DFT results

compound; space group; case; theory; remark; mean atomic volume [A^3/atom]; measured
Sr4CrFeO6; C2/m; -; MACE-MPA-0 (machine-learned potential); -; 15.6; -
AgNiBa4O8; Cmmm; +1% axial strain in the [100] direction; r2SCAN; -; 15.4; -
SnY2Te4; P-1; P-1 ordered phase; PBEsol; -; 33.2; -
SnHgCa2; Fm-3m; -; PET-MAD-S 1.6 (machine-learned potential); -; 28.1; -
SnFe7; I4/mmm; -; PBEsol; -; 12.0; -
ordered Ga0.2In0.8As0.2Sb0.8; R3m; -; PET-OMAD-S (machine-learned potential); -; 32.3; -
MgGa2SSe3; P1; +1% uniaxial strain along [001]; PBEsol; -; 24.4; -
TiCu2BaS4; I222; -; N12; -; 22.3; -
C4H12Cl2PtS2; P21/c; -; rVV10; -; 11.4; -
NiPt4Fe5; Pmmm; -; MACE-MPA-0 (machine-learned potential); -; 13.6; -
Ti3C2As; P6_3/mmc; (10-10) biaxial strain, ε = -2%; r²SCAN+D3(BJ); -; 11.7; -
CuAg9; C2/m; at a pressure of 8 GPa; PBEsol; -; 15.3; -
CdSn2Pb3S6; C2/m; -; PBEsol; -; 24.0; -
C2H4FNS; P-1; -; LDA; -; 9.9; -
hexagonal C40 titanium disilicide; -; -; r²SCAN+D3(BJ); -; 13.7; TiSi2 (Fddd): volume = 14.14 Å³/atom (diffraction)
Fe2CoMn3Ni2; R3m; -; r2SCAN; doubtful; 12.5; -